DFT results

crystal, space group, case, functional, remark, result, experiment
cubic KO3Ta, "Pm-3m, cubic", +1% uniaxial strain along [110], GGA-PBEsol, without LO-TO splitting, ω_max(Γ) 533 cm-1, "unstrained KO3Ta (Pm-3m): highest zone-centre phonon = 543 cm⁻¹ (powder, 300 K, infrared reflectivity)"
rhombohedral HfP2Sc, "R-3m, rhombohedral", -, PET-OMAD-S (machine-learned potential), without LO-TO splitting, ω_max(Γ) 369 cm-1, -
rhombohedral Cd2O6SbY, "R3, rhombohedral", -, HSE, -, calculated lowest direct bandgap 3.539 eV, -
monoclinic Ag4Hf4ScY3, "Cm, monoclinic", -, HSEsol, -, mean atomic volume 22 Å³/atom, -
tetragonal ordered Hf0.5Zr1.5Au, "P4mm, tetragonal", -, WC, -, "near-Fermi-level density of states (DOS, window half-width ≈ 0.2 eV) 0.518 states/eV per atom", -
cubic CaO4Sc2, "Fd-3m, cubic", -, r2SCAN0, -, calculated bandgap energy 6.7 eV, -
hexagonal S2Zr, "P6_3mc, hexagonal", -4.5% biaxial strain in the (0001) plane, BEEF-vdW, -, minimum optical phonon frequency ω_min at the Γ point (imaginary modes negative) 13.83 cm-1, -
rhombohedral Au3Cs3P2, "R-3m, rhombohedral", +1.5% uniaxial strain along [11-20], GGA-PBEsol, -, calculated bandgap energy 1.1 eV, -
monoclinic BrCa4ClH6, "C2/m, monoclinic", +1.5% biaxial strain in the (010) plane, DD-RSH-CAM, -, calculated bandgap energy 3.4 eV, -
hexagonal CHfNTi, "P-6m2, hexagonal", -, GGA-PBEsol, -, bulk modulus B 259 GPa, -
MgCd2ZnSO3, Pm, +0.8% uniaxial strain along [010], GGA-PBEsol, -, strain energy 0.245 meV atom⁻¹; uniaxial stress (tension positive) 0.630 GPa, -
orthorhombic Lu2S2Te, "Immm, orthorhombic", -, GGA-PBEsol, doubtful, electron effective mass m* 0.56 mₑ, -